Q: What does PBEsol give for Mg2ScSn (space group P4/mmm)?
A: The room-temperature resistivity is 10.2 μΩ cm.

Task: estimate the r2SCAN+D3(BJ) result for Cl (space group P21/c).
Answer: calculated energy band gap 2.57 eV

Task: estimate the HSE06 result for VCr2SiC4 (space group P3m1).
Answer: V/N 10.2 Å3/atom

Task: estimate the HISS result for CaNi4O8 (space group R-3m) (under uniaxial strain of -1.5% in the [0001] direction, other dimensions fixed).
Answer: net magnetization 0.15 μ_B/atom

Task: estimate the HSE12s result for Cs2PbCl2At2 (space group I4/mmm) (at 3 GPa).
Answer: V/N 39.6 Å3/atom

Task: estimate the r2SCAN+D3(BJ) result for GeS4Se4Sn2Ti (space group P1).
Answer: V/N 23.5 Å3/atom

Q: What does PBEsol give for BaBiCaPb (space group Pmmm)?
A: The bulk modulus B0 is 34 GPa.

Task: estimate the r2SCAN result for Al3CoIr2 (space group P-3m1).
Answer: phonon-induced electrical resistivity parallel to the basal plane at 300 K 4.112 μΩ cm, phonon-induced electrical resistivity in the c direction at 300 K 4.081 μΩ cm, λep 0.083 and electron mean free path λ (300 K) 85.15 nm

Q: What does HSE06 give for CoNi7Ti4 (space group P2/m)?
A: The E_f is -0.17 eV/atom.

Q: What does HISS give for Hf3Sn (space group Pm-3m) (on the lattice of Ti3Sn)?
A: The calculated energy band gap is 0.00 eV.

Task: estimate the HSE06 result for Co2Ge2Y (space group I4/mmm) (+1.5% biaxial strain parallel to (001)).
Answer: lowest zone-centre optic mode frequency (negative when imaginary) 142.8 cm^-1

Q: What does PET-OMAD-S (machine-learned potential) give for In3AlAs4 (space group P3m1)?
A: The V/N is 26.9 Å3/atom.

Q: What does PET-MAD-S 1.6+D3(BJ) (machine-learned potential) give for Mg3CdZn2O6 (space group P3m1)?
A: The bulk modulus B0 is 127 GPa.

Q: What does WC give for BeCd2Hg2Te5 (space group P1) (remark: doubtful: it includes the strain energy of another functional's geometry)?
A: The mixing enthalpy with respect to I-4 BeCd4Te5 and I-4 BeHg4Te5 is 1.640 meV atom⁻¹.

Q: What does PET-OMAD-S (machine-learned potential) give for Mo3TaTi2 (space group Cmm2)?
A: The isotropic shear modulus μ (Hill approximation) is 28.42 GPa, the E_Hill is 80.97 GPa, the Poisson's ratio νH in the Hill approximation is 0.424, the longitudinal wave speed cL in a polycrystal is 4.681 km/s, the transverse acoustic velocity vT in polycrystalline form is 1.696 km/s and the ΘD (elastic) is 228.5 K.

Q: What does PET-MAD-S 1.6 (machine-learned potential) give for TaAg2Cu3 (space group P4mm) (at 4 GPa)?
A: The lowest zone-centre optic mode frequency (negative when imaginary) is 79.46 cm^-1.

Task: estimate the r2SCAN result for tialite (Al2O5Ti).
Answer: a 3.592 Å, lattice parameter b 9.347 Å, cell length c 9.671 Å, crystallographic density Dx 3.720 g cm⁻³, mean NN distance 1.849 Å and shortest Ti–X distance (X in the first shell) 1.832 Å
As measured, it has a = 3.593, b = 9.431, c = 9.637 Å (orthorhombic pseudobrookite type, powder, 300 K, Cmcm setting, time-of-flight neutron diffraction, on the paper's own axes) and a density of 3.67 g/cm³ (orthorhombic, 298 K).

Q: What does mBEEF give for ordered BaCaZn0.5Cd0.5S3 (space group Amm2)?
A: The E_f is -1.84 eV/atom.

Task: estimate the PBEsol result for Be2F6Mg (space group P-31m) (remark: without LO-TO splitting).
Answer: highest Γ-point phonon frequency 635 cm^-1

Q: What does PBEsol give for SnTiSiGeO7 (space group P1)?
A: The transverse acoustic velocity vT in polycrystalline form is 3.482 km/s and the ΘD (elastic) is 501.8 K.

Q: What does SOGGA give for CdNa2STe (space group P3m1)?
A: The calculated minimum vertical band gap is 1.359 eV.

Task: estimate the HSE06 result for Mg2Pb3S4Se (space group R3m).
Answer: E_f -0.81 eV/atom

Q: What does r2SCAN give for AgZn2InO4 (space group I-42m) (-3% uniaxial strain along [110], other dimensions held) (remark: doubtful: the gap is so narrow that the bands may be crossed or inverted)?
A: The calculated minimum vertical band gap is 0.053 eV.

Task: estimate the r2SCAN+D3(BJ)-ATM result for ordered In0.8Ga0.2P (space group I-4) (uniaxial [100] strain of -1.5%).
Answer: calculated minimum vertical band gap 1.256 eV
Experiment gives unstrained In0.8Ga0.2P (alloy, F-43m) a band gap of 1.54 eV (single crystal, 300 K, direct, absorption).

Q: What does vdW-DF3-opt2 give for AuCu (space group Pmmn)?
A: The DOS within ~0.2 eV of EF is 0.271 states/eV per atom and the average vF is 10.19 10⁵ m/s.

Task: estimate the PBEsol result for Ni6GeAs (space group P4/mmm).
Answer: E_f -0.28 eV/atom

Task: estimate the HSE06 result for ZnLaYAl (space group F-43m).
Answer: DOS within ~0.2 eV of EF 0.515 states/eV per atom, average vF 4.390 10⁵ m/s, isotropic shear modulus μ (Hill approximation) 39.09 GPa, E_Hill 95.31 GPa, elastic stiffness c11 87.77 GPa and elastic stiffness c12 40.96 GPa

Task: estimate the PBEsol result for C3MoSi2 (space group P3m1).
Answer: elastic stiffness c33 474.5 GPa, elastic stiffness c44 96.11 GPa, Poisson's ratio νH in the Hill approximation 0.265, longitudinal wave speed cL in a polycrystal 9.131 km/s, transverse acoustic velocity vT in polycrystalline form 5.165 km/s and ΘD (elastic) 767.0 K

Q: What does PBEsol give for rock-salt CTi (space group Fm-3m) (uniaxial [001] strain of -0.75%)?
A: The lowest zone-centre optic mode frequency (negative when imaginary) is 537.7 cm^-1, the phonon-induced electrical resistivity parallel to the basal plane at 300 K is 12.33 μΩ cm, the phonon-induced electrical resistivity in the c direction at 300 K is 12.01 μΩ cm, the λep is 0.195 and the electron mean free path λ (300 K) is 22.15 nm.
In experiments on unstrained CTi (Fm-3m), the resistivity is 70 μΩ cm (ceramic, 293 K).

Q: What does PBEsol give for ordered InP0.2As0.8 (space group I-4m2)?
A: The V/N is 27.6 Å3/atom.

Q: What does r2SCAN give for CuGaSeTe (space group I212121) (+2.4% biaxial strain parallel to (100))?
A: The maximum first-shell Ga–neighbour separation r_max is 2.631 Å and the strain along the (100) plane normal is -2.693 %.

Task: estimate the HISS result for AgH6Rb2Rh (space group P-3m1).
Answer: V/N 16.7 Å3/atom